First-principles data

Compound, Symmetry, Case, Functional, Ionisation energy [eV], measured
ZrS2, P63mc, "sheet, 1 layer", r2SCAN+rVV10, 6.73, "ZrS2 (P-3m1): ionisation energy 6.9 eV (single crystal, (001) face, photoemission threshold)"